compound & symmetry & system & functional & remark & result & experiment \\
\hline
Mg$_{4}$NSbBr$_{2}$ & I-4m2 & - & SevenNet-0 (machine-learned potential) & - & V/N 22 Å3/atom & - \\
InGa3As2Sb2 & Cmm2 & - & SevenNet-0 (machine-learned potential) & - & modulus of rigidity (Hill average) 17.03 GPa; Young's modulus (Voigt–Reuss–Hill average) 45.20 GPa; ν$_{VRH}$ 0.327; Vickers hardness (empirical model) 2.571 GPa; longitudinal sound velocity v$_{l}$ (polycrystalline) 3.549 km s⁻¹; polycrystalline transverse sound velocity 1.799 km s⁻¹ & - \\
Ga$_{2}$AlAs$_{3}$ & Imm2 & - & DFT-PBEsol & - & theoretical VBM–CBM gap 0.6 eV & - \\
ZrVN2 & R-3m & at 2 GPa & DFT (r2SCAN) & - & change in cell volume -0.706 % & - \\
Y$_{2}$Ga$_{2}$AlN$_{5}$ & I-4m2 & - & DFT-PBEsol & - & hole eff. mass (directional harmonic avg.) 2.685 mₑ & - \\
geikielite (MgTiO$_{3}$) & R-3 & at a pressure of 2.5 GPa & rigid-ion Morse (force field) & - & V/N 10 Å3/atom & MgTiO3 (R-3) at ambient pressure: volume = 10.25 Å³/atom (diffraction) \\
RhCo & P-6m2 & ε$_{biax}$ = +3% in the (0001) plane, all other strains zero & PET-OMat-S (machine-learned potential) & without LO-TO splitting & top zone-centre optical mode 236 1/cm & - \\
Mo$_{2}$SeTe$_{3}$ & - & 2D sheet, +1% in-plane uniaxial strain perpendicular to the shortest lattice vector, other dimensions fixed & RPBE & doubtful & valence band maximum below the vacuum level 4.7 eV & - \\
zinc-blende BeSe & F-43m & - & MACE-MPA-0 (machine-learned potential) & - & V/N 18 Å3/atom & - \\
LaScCr$_{2}$O$_{6}$ & R3 & at a pressure of 5 GPa & DFT-PBE & - & cell parameter a 5.353 angstrom; lattice parameter c 13.39 angstrom; calculated density 5.755 g/cm^3; average nearest-neighbor distance ⟨d$_{NN}$⟩ 2.014 angstrom; Sc-site bond length averaged over the 6 nearest neighbours 2.161 angstrom & - \\
Ruddlesden-Popper Ba$_{2}$ZrS$_{4}$ & - & ε$_{biax}$ = +1% in the (001) plane & HSE06@PBE & - & theoretical minimum direct band gap 1.802 eV & - \\
Mg$_{7}$MnAs$_{4}$ & P-42m & at a pressure of 2 GPa & SevenNet-0 (machine-learned potential) & doubtful: it relaxed to a cell whose proportions differ from the given one's by over 8% & V/N 22 Å3/atom & - \\
rock-salt ZrC & Fm-3m & +3% uniaxial strain along [001] & DFT-PBE & without LO-TO splitting & top zone-centre optical mode 431 1/cm & unstrained ZrC (Fm-3m): zone-centre TO phonon = 13 THz, or 434 cm⁻¹ (zone-centre optical mode, TO and LO not distinguished) \\
LaScAl2O6 & Imm2 & +0.5% uniaxial strain along [001] & PET-OMat-S (machine-learned potential) & - & E$_{strain}$ 0.258 meV per atom; σ$_{uniaxial}$ (tensile > 0) 1.561 GPa & - \\
MgZnSn2O6 & R3 & - & MACE-MPA-0 (machine-learned potential) & - & elastic stiffness constant C$_{44}$ 43.11 GPa & - \\
InAl$_{4}$P$_{3}$As$_{2}$ & R3m & ε$_{biax}$ = +0.8% in the (0001) plane & GFN1-xTB (tight binding) & - & E$_{strain}$ 1.166 meV per atom; direction-averaged in-plane stress σ$_{ip}$ (positive for tension) 1.039 GPa & - \\
PrN & Fm-3m & - & DFT (r2SCAN) & doubtful: the cell isn't fully relaxed & V/N 17 Å3/atom & volume = 18.63 Å³/atom (diffraction) \\
vacancy-ordered double perovskite Cs$_{2}$HfI$_{6}$ & - & ε$_{biax}$ = +2% in the (110) plane & DFT-PBE & - & E$_{strain}$ 1.547 meV per atom; direction-averaged in-plane stress σ$_{ip}$ (positive for tension) 0.249 GPa & - \\
Cd$_{3}$S$_{2}$Se & P-3m1 & ε$_{biax}$ = +1.5% in the (10-10) plane & DFT-PBEsol & - & electronic DOS g(E$_{F}$) 0.115 states/eV per atom; E$_{strain}$ 3.562 meV per atom; direction-averaged in-plane stress σ$_{ip}$ (positive for tension) 1.813 GPa & - \\
NaLaTi$_{2}$O$_{6}$ & Amm2 & ε$_{biax}$ = -1.2% in the (010) plane & DFT-PBEsol & - & cell parameter a 7.699 angstrom; b lattice parameter 5.496 angstrom; lattice parameter c 5.381 angstrom; calculated density 5.158 g/cm^3; average nearest-neighbor distance ⟨d$_{NN}$⟩ 2.061 angstrom; minimum first-shell distance around Na 2.686 angstrom & - \\
Ga$_{8}$P$_{2}$As$_{3}$Sb$_{3}$ & P3m1 & - & DFT-PBE & - & heat of formation -0.2 eV/atom & - \\
Si$_{3}$GeO$_{8}$ & Cmmm & - & MACE-MPA-0 (machine-learned potential) & - & modulus of rigidity (Hill average) 182.6 GPa; Young's modulus (Voigt–Reuss–Hill average) 444.2 GPa; ν$_{VRH}$ 0.216; longitudinal sound velocity v$_{l}$ (polycrystalline) 10.42 km s⁻¹; polycrystalline transverse sound velocity 6.271 km s⁻¹; Debye characteristic temperature from elastic data 1012 K & - \\
PdNi3 & Fm-3m & - & MEAM (force field) & - & min. optical phonon freq. at Γ (imag. as negative) 212.7 1/cm & - \\
Ba$_{2}$ZrSnO$_{6}$ & P4/mmm & - & rigid-ion Morse (force field) & without LO-TO splitting & top zone-centre optical mode 839 1/cm & - \\